DFT results

Within PBE+D3, 4H-zinc sulphide is found to have a volume of 19.6 A^3/atom. In the lab, it shows a volume of 19.81 Å³/atom (4-layer polytype, diffraction).